Ti₃Al₃C₅ (P6₃/mmc), at a pressure of 5 GPa by DFT-PBEsol → cell volume per atom 10.3 Å3/atom
fluorite-type stannic oxide by MACE-MPA-0 (machine-learned potential) → ΔH_f -1.61 eV per atom; vs lab value: SnO2 (P42/mnm): formation enthalpy -577.6 kJ/mol (298 K)
NbV₃O₈ (Cmmm) by DFT-PBEsol → density of states within about 0.4 eV of the Fermi energy 0.444 states/eV per atom, spin polarization around the Fermi energy 81.10 %, largest atomic spin magnetic moment 1.316 μ_B
Y₂GaAl₃N₆ (Cm) by MACE-MPA-0 (machine-learned potential) → cell volume per atom 13.1 Å3/atom
InGa₂P₃ (Cm), uniaxial strain ∥ [100]: +2.25%, transverse dimensions constant by DFT (LDA) → electron band mass 0.08 m₀
ScCu₂InO₄ (P3̄m1) by DFT-PBEsol (remark: without LO-TO splitting) → highest-frequency Γ mode without LO–TO splitting 730 cm^-1
Au5Cl4Br (I4/mmm) by DFT-r2SCAN (remark: doubtful: it relaxed to a cell whose proportions differ from the given one's by over 8%) → ΔH_f 0.04 eV per atom
In₃GaTeSe₃ (Pm) by r2SCAN+D3(BJ) → ΔH_f -0.58 eV per atom
ScCu₂ (I4/mmm) by DFT-PBEsol → lattice constant a 3.254 angstrom, c-axis length 8.259 angstrom, ρ 6.534 g/cc, average nearest-neighbor distance ⟨d_NN⟩ 2.642 angstrom
VPt₇Si₅Ge₃ (Pm) by PET-OMat-S (machine-learned potential) (remark: without LO-TO splitting) → highest-frequency Γ mode without LO–TO splitting 386 cm^-1
La₂IrIn₈ (P4/mmm), +2.4% equibiaxial strain in (001) by DFT-PBEsol → density of states within about 0.4 eV of the Fermi energy 0.428 states/eV per atom, strain-induced change in total energy 10.09 meV/atom, mean biaxial stress (tension positive) 2.838 GPa
ordered Sc₀.₅In₀.₅N (R3̄m), uniaxial strain ∥ [0001]: +1.5%, transverse dimensions constant by DFT-PBE → ε(0) 54.8
WNb₂C₃ (P3̄m1) by LDA (VWN) → density of states within about 0.2 eV of the Fermi energy 0.413 states/eV per atom
cubic zirconium dioxide by DFT-PBEsol → calculated E_g^dir 3.774 eV; vs lab value: ZrO2 (monoclinic, P21/c): smallest direct gap 5.3 eV (electron energy loss spectroscopy)
ordered Hf₀.₂₅Zr₀.₇₅Se₂ (Pmm2) by DFT-PBE → ρ 6.204 g/cc, average nearest-neighbor distance ⟨d_NN⟩ 2.688 angstrom, lattice constant a 4.645 angstrom, lattice constant b 9.273 angstrom, c-axis length 6.735 angstrom, mean Se-site bond distance (CN = 2) 2.692 angstrom
NaPdGa6 (P4/mmm) by MACE-MPA-0 (machine-learned potential) → G_VRH 15.95 GPa, isotropic Young's modulus in the Voigt–Reuss–Hill (VRH) scheme 43.22 GPa, second-order elastic constant C11 68.99 GPa, second-order elastic constant C12 28.35 GPa, second-order elastic constant C13 44.15 GPa, second-order elastic constant C33 89.87 GPa
TbMn₄Co₃O₁₂ (Im3̄) by PBE+U (remark: 4f levels left out) → calculated lowest unoccupied minus highest occupied band energy on the Brillouin-zone sampling grid (can exceed the band gap, 0 if smaller than 0.1 eV) 0.00 eV
indium(III) antimonide (InSb), ε_[111] = -1%, uniaxial by PET-MAD-S 1.6 (machine-learned potential) → cell volume per atom 34.8 Å3/atom; vs lab value: unstrained InSb (F-43m): volume 33.98 Å³/atom (diffraction)
Cd₂ZnSe₃ (I4̄m2) by Stillinger-Weber (force field) → cell volume per atom 25.9 Å3/atom
NbMoO₄ (Cm) by PBE+D3(BJ) → ρ 5.934 g/cc, average nearest-neighbor distance ⟨d_NN⟩ 2.038 angstrom, lattice constant a 9.932 angstrom, lattice constant b 2.886 angstrom, c-axis length 5.011 angstrom, lattice angle β of the conventional cell 99.87 degrees
AlWMo₂ (P2/m), -1.6% equibiaxial strain in (100) by DFT-r2SCAN → lattice constant a 2.740 angstrom, lattice constant b 4.328 angstrom, c-axis length 5.228 angstrom, ρ 10.98 g/cc, average nearest-neighbor distance ⟨d_NN⟩ 2.646 angstrom, minimum distance from W to its nearest neighbors 2.669 angstrom
bismuth telluride iodide (BiTeI), atomically thin sheet, -0.75% equibiaxial in-plane strain by DFT-r2SCAN (remark: doubtful) → electron affinity (EA) 3.91 eV
ordered Ga₀.₆Al₀.₄N (R3m) by DFT (LDA) → calculated band gap E_g 2.47 eV; vs lab value: Ga0.6Al0.4N (alloy, wurtzite, P63mc): band gap 4.22 eV (film, 295 K, optical transmission)
PtCu₂Al₂ (R3m) by EAM (force field) (remark: doubtful: it relaxed to a cell whose proportions differ from the given one's by over 8%) → K_0 119 GPa